First-principles data

Ba3SiBr2 (#12) | r²SCAN+rVV10 | cell volume per atom: 39.0 A^3/atom
Na3Cr3SnS8 (#166) | DFT (r2SCAN) | cell volume per atom: 19.5 A^3/atom
CaGa2Se4 (I422) | r²SCAN+rVV10 | cell volume per atom: 24.8 A^3/atom; vs experimental value: CaGa2Se4 (Fddd): volume = 25.00 Å³/atom (diffraction)
SrCo(SO4)2 (#148) | r²SCAN+U | cell volume per atom: 11.8 A^3/atom
VCu3Zn2 (#123) | DFT (r2SCAN) | cell volume per atom: 12.6 A^3/atom
SrSiH6 (#166) | DFT (r2SCAN) | cell volume per atom: 9.8 A^3/atom
Pt3Sn2Ge2 (#12) | DFT (r2SCAN) | cell volume per atom: 19.8 A^3/atom
Au5InSb2 (#11) | DFT (r2SCAN) | cell volume per atom: 22.1 A^3/atom
Mg2TiRh2 (Cmmm) | DFT (r2SCAN) | cell volume per atom: 17.1 A^3/atom
K3Pm2DyTe6 (#12) | r²SCAN+rVV10 | cell volume per atom: 35.9 A^3/atom
Mg16WAl12 (R3m) | DFT (r2SCAN) | cell volume per atom: 19.3 A^3/atom
ScCu2Ge2 (#129) | DFT (r2SCAN) | cell volume per atom: 15.8 A^3/atom
GeOSe (#24) | DFT (r2SCAN) | cell volume per atom: 22.3 A^3/atom
Sc2ZrNi4Si4 (#71) | DFT (r2SCAN) | cell volume per atom: 14.0 A^3/atom
Fe2GaCl8 (#8) | r²SCAN+U+rVV10 | cell volume per atom: 25.4 A^3/atom
Zr2Ir5Sn (#55) | DFT (r2SCAN) | cell volume per atom: 16.3 A^3/atom
CoRh6Pt (C2/m) | DFT (r2SCAN) | cell volume per atom: 13.7 A^3/atom
Ti2Ta3Mo4 (P-3m1) | DFT (r2SCAN) | cell volume per atom: 16.5 A^3/atom
SrPd4O8 (#166) | DFT (r2SCAN) | cell volume per atom: 15.2 A^3/atom
Hf2Pd3Au3 (#155) | DFT (r2SCAN) | cell volume per atom: 17.2 A^3/atom
Hf2TaPt9 (#123) | DFT (r2SCAN) | cell volume per atom: 15.9 A^3/atom
Ag2Nb2(P2O7)3 (#176) | DFT (r2SCAN) | cell volume per atom: 14.7 A^3/atom
Tl2CrUS4 (#10) | DFT (r2SCAN) | cell volume per atom: 24.2 A^3/atom
Pd2NiGa (#225) | DFT (r2SCAN) | cell volume per atom: 13.4 A^3/atom
Tl3Ce2YS6 (#12) | r²SCAN+rVV10 | cell volume per atom: 27.3 A^3/atom
Na3NdHo2Se6 (C2/m) | r²SCAN+rVV10 | cell volume per atom: 25.5 A^3/atom
FePd6In (P4/mmm) | DFT (r2SCAN) | cell volume per atom: 15.2 A^3/atom
Ca3AsP2 (#189) | r²SCAN+rVV10 | cell volume per atom: 24.6 A^3/atom
Ti4AgGa5 (#123) | DFT (r2SCAN) | cell volume per atom: 15.6 A^3/atom
SiP2Se6 (#146) | r²SCAN+rVV10 | cell volume per atom: 24.3 A^3/atom
LiBaGaAs2 (C2/m) | DFT (r2SCAN) | cell volume per atom: 24.2 A^3/atom
K4V2S7 (#12) | r²SCAN+rVV10 | cell volume per atom: 28.1 A^3/atom